Computed values

At the HSE06@PBE level, Be2MgZn2O5 (Cm, No. 8) shows a theoretical bandgap of 4.2 eV.
According to PBE0@PBE, a (110) slab of zincblende CdTe (F-43m, No. 216) (film thickness 11.7 Å) has a theoretical bandgap of 2.6 eV. Measurements on bulk CdTe (sphalerite, F-43m) find a band gap of 1.5 eV (at Γ).
At the LDA level, the (001) surface of BiPO4 (Cmcm) (10.8 Å film) shows a theoretical bandgap of 3.6 eV. In the lab, bulk BiPO4 (phase not stated) shows an optical gap of 4.2 eV (Tauc-type extrapolation, hydrothermal powder, UV-Vis diffuse reflectance).
According to HSE06, the (100) surface of KAgTe (P4/nmm) (14.2 Å film) has a theoretical bandgap of 1.6 eV.
According to HSEsol, a film, in (110) orientation, of ZnS (around 10 angstroms thick, outermost sulfur swapped out for selenium) has a theoretical bandgap of 3.2 eV.
According to GGA-PBEsol, MgCdS2O8 (Amm2, No. 38) has a theoretical bandgap of 3.7 eV.
According to HSE06, Sc4AlGaN6 (C2/m, No. 12) has a theoretical bandgap of 1.8 eV.
According to GGA-PBE, a 2D form of CdGeBr6 has a theoretical bandgap of 1.6 eV.
According to HSE06@PBE, In2Ga3As5 (C2, No. 5) has a theoretical bandgap of 0.8 eV. In the lab, Ga0.6In0.4As (alloy, F-43m) shows a band gap of 0.9 eV (polycrystal, direct, n-type, extrapolated to 0 K, optical absorption).
At the r²SCAN level, a (100) slab of La3Sn7 (Cmmm, No. 65) (film thickness 6.8 Å) shows a theoretical bandgap of 0.0 eV.
According to LDA, the (110) surface of CeTe (Pm-3m) (5.3 Å film) has a theoretical bandgap of 0.0 eV.
At the HSE06@PBE level, Ca4SbAsSe (P3m1) shows a theoretical bandgap of 1.8 eV.
At the HSE06@PBE level, a sheet of Sn2Ge2SSe3 (Pm) (2 layers) shows a theoretical bandgap of 1.1 eV.
At the LDA level, a (311) film of Pd (about 10 Å thick, with Co for the outermost Pd) shows a theoretical bandgap of 0.0 eV.
At the WC level, thortveitite-type Sc2Si2O7 shows a theoretical bandgap of 4.6 eV.
According to AM05, TiAlSi (Pm, No. 6) has a theoretical bandgap of 0.0 eV.
According to GGA-PBEsol, the (111) surface of Rh (Fm-3m) (11.1 Å film) has a theoretical bandgap of 0.0 eV. Experiment gives bulk Rh (Fm-3m) a band gap of 0 eV (a metal, no gap).
At the BLYP level, a (110) slab of cubic AlN (F-43m, No. 216) (film thickness 12.4 Å) shows a theoretical bandgap of 2.9 eV. In experiments on bulk AlN (zincblende, F-43m), the band gap is 5.34 eV.
According to AM05, a (010) slab of GaAl2PAs2 (Imm2, No. 44) (film thickness 12.0 Å) has a theoretical bandgap of 1.1 eV.
At the LDA level, SiGe3O8 (P3m1, No. 156) shows a theoretical bandgap of 3.6 eV.
At the HSE06@PBE level, Bi2Sb2SeTe5 (Cm, No. 8) (remark: doubtful: the step to a band edge, which was taken from another method's bands, may not hold here) shows a theoretical bandgap of 0.0 eV.
At the HSEsol level, a (010) slab of SnSi2Ge3 (Imm2, No. 44) (hydrogen-terminated film, 18.2 Å thick) shows a theoretical bandgap of 1.0 eV.
At the HSE06 level, InAlGa2O6 (R3, No. 146) shows a theoretical bandgap of 4.4 eV.
At the PBE0@PBE level, a sheet of 3R-WS2 (R3m) (2 layers) shows a theoretical bandgap of 2.6 eV. In the lab, WS2 (R3m) shows an optical gap of 2.0 eV (nanostructure, 1 layer, 295 K, photoluminescence).
At the r²SCAN level, MgCd3O4 (Cmc2_1, No. 36) shows a theoretical bandgap of 0.9 eV.
At the r²SCAN+rVV10 level, a (11-20) slab of WC-type NbN (P-6m2, No. 187) (film thickness 14.6 Å) shows a theoretical bandgap of 0.0 eV. Experimentally, bulk NbN (phase not stated) has a band gap of 0 eV (a metal, no gap).
According to HSE06@PBE, a (100) slab of GaNbO4 (I-4m2, No. 119) (film thickness 7.6 Å) has a theoretical bandgap of 4.9 eV.
According to HSE06@PBE, a (100) slab of Bi2Se3 (Pnma, No. 62) (film thickness 17.5 Å) has a theoretical bandgap of 1.5 eV. In the lab, bulk Bi2Se3 (rhombohedral tetradymite, R-3m) shows a band gap of 0.22 eV (10 K, luminescence).
At the WC level, a (11-20) slab of NiAgAl2 (R-3m, No. 166) (film thickness 7.0 Å) shows a theoretical bandgap of 0.0 eV.
At the WC level, AgGaSeS (I2_12_12_1, No. 24) shows a theoretical bandgap of 0.5 eV. As measured, AgGaSeS (alloy, I-42d) has a band gap of 2.33 eV (nanostructure, UV-vis absorption edge extrapolation).
According to GGA-PBEsol, the (110) surface of AgPAsI (Pmm2) (11.0 Å film) (remark: doubtful: the cells may differ in a second way, such as a distortion that only some of them made, so their differences needn't come from the stated change) has a theoretical bandgap of 0.0 eV.
According to HSE06+D3(BJ), ZnSiN2 (P3m1, No. 156) has a theoretical bandgap of 1.9 eV.